First-principles data

Q: What does r²SCAN+D3(BJ) give for Hf5Se9Te in P3m1, trigonal ((0001) in-plane biaxial strain of +1%)?
A: The calculated band gap E_g is 0.00 eV.

Q: What does DFT-HSE06 give for LiCoN in Pmn2_1, orthorhombic ((010)-plane biaxial strain: +4.5%, cell clamped out of plane)?
A: The calculated band gap E_g is 0.00 eV.

Q: What does LC-ωPBE give for NaAgI6 in P-1, triclinic ((001) in-plane biaxial strain of +1.5%) (remark: doubtful: it relaxed to a cell whose proportions differ from the given one's by over 8%)?
A: The calculated band gap E_g is 5.44 eV.

Task: estimate the r²SCAN+rVV10 result for Cs2CeI6 in P-3m1, trigonal.
Answer: calculated band gap E_g 0.98 eV

In experiments on LuVO4 (I41/amd), the band gap is 3.76 eV (optical absorption).
Q: What does DFT-HSE06 give for scheelite LuVO4?
A: The calculated band gap E_g is 4.14 eV.

Task: estimate the DFT-HSE06 result for Pb2Cd2SnSe5 in R3m, rhombohedral (R3m ordering, 25% unlike pairs).
Answer: calculated band gap E_g 0.84 eV

Task: estimate the mTASK result for Mg2TeO5 in Cmcm, orthorhombic.
Answer: calculated band gap E_g 4.10 eV

Q: What does DFT-HSE06 give for AuHg2AlS4 in I-42m, tetragonal (with the lattice vectors of AgHg2AlS4)?
A: The calculated band gap E_g is 0.95 eV.

Q: What does HSE06+D3(BJ) give for Sn3Pt2Se10 in P-3m1, trigonal ((0001) in-plane biaxial strain of -2%)?
A: The calculated band gap E_g is 0.21 eV.

Q: What does HSE06+D3(BJ) give for FeF4 in I-42m, tetragonal?
A: The calculated band gap E_g is 3.88 eV.

Q: What does HSE06+D3(BJ) give for Hf2ZrS5Se in P3m1, trigonal?
A: The calculated band gap E_g is 1.25 eV.

Q: What does MS-B86bl give for Ti2Rh2Co2ZnAl in P-4m2, tetragonal (P-4m2 ordering, 67% unlike pairs)?
A: The calculated band gap E_g is 0.00 eV.

Q: What does HSE06+D3 give for C8H9FN2O3 in P-1, triclinic?
A: The calculated band gap E_g is 4.23 eV.

Task: estimate the DFT-r2SCAN result for La4N2O3 in C2/m, monoclinic ((001)-plane biaxial strain: +2.4%, cell clamped out of plane).
Answer: calculated band gap E_g 2.06 eV

Task: estimate the BEEF-vdW result for Sc3Ru4Sb in R-3m.
Answer: calculated band gap E_g 0.00 eV

Task: estimate the DFT (LDA) result for C14H12O8S4 in P-1, triclinic (uniaxially strained by +1.2% along [100]).
Answer: calculated band gap E_g 0.72 eV

Q: What does DFT-HSE06 give for HgMg2S2Te in P3m1, trigonal (uniaxially strained by -0.5% along [0001])?
A: The calculated band gap E_g is 0.40 eV.

Task: estimate the DSH result for octafluoronaphthalene (C10F8).
Answer: calculated band gap E_g 5.97 eV

Task: estimate the HSE06+D3(BJ) result for C11H20P2O3 in P1, triclinic.
Answer: calculated band gap E_g 4.48 eV

Task: estimate the DFT-r2SCAN result for CuAl2O4 spinel (uniaxially strained by +0.5% along [001]).
Answer: calculated band gap E_g 0.00 eV

Q: What does r²SCAN+rVV10 give for CoNiSn2 in P21/m?
A: The calculated band gap E_g is 0.00 eV.

Task: estimate the DFT-HSE06 result for CrSCl in P3m1, trigonal (at p = 4 GPa).
Answer: calculated band gap E_g 2.67 eV

Task: estimate the rSCAN result for PSO in I4/mmm.
Answer: calculated band gap E_g 0.00 eV

Q: What does vdW-DF3-opt2 give for ScZr4TiPb4 in P4/m, tetragonal?
A: The calculated band gap E_g is 0.00 eV.

Q: What does optB86b-vdW give for C5H5FBrN in P2_1/m, monoclinic?
A: The calculated band gap E_g is 2.39 eV.

Task: estimate the r²SCAN+D3(BJ) result for CH7N7O4 in Pc (-3% biaxial strain in the (001) plane, other dimensions held).
Answer: calculated band gap E_g 2.27 eV

Q: What does ωB97X give for OsO4 in C2/c, monoclinic (at p = 1.5 GPa)?
A: The calculated band gap E_g is 9.48 eV.

Q: What does DFT-r2SCAN give for HfVMoGa4 in I-4m2?
A: The calculated band gap E_g is 0.00 eV.

Task: estimate the DFT-HSE06 result for Lu2ScAlO6 in C2/m, monoclinic (ε = +3% along [010], all other strain components zero).
Answer: calculated band gap E_g 5.42 eV

Q: What does GAM give for ScZrFeGe2 in C2/m, monoclinic?
A: The calculated band gap E_g is 0.00 eV.

Q: What does DFT-HSE06 give for KRhF6 in R-3, rhombohedral ((10-10) in-plane biaxial strain of -1%) (remark: doubtful: the cells may differ in a second way, such as a distortion that only some of them made, so their differences needn't come from the stated change)?
A: The calculated band gap E_g is 1.87 eV.

Task: estimate the DFT-PBEsol result for Ta2Nb2CN3 in Cm (-2% uniaxial strain along [100]).
Answer: calculated band gap E_g 0.00 eV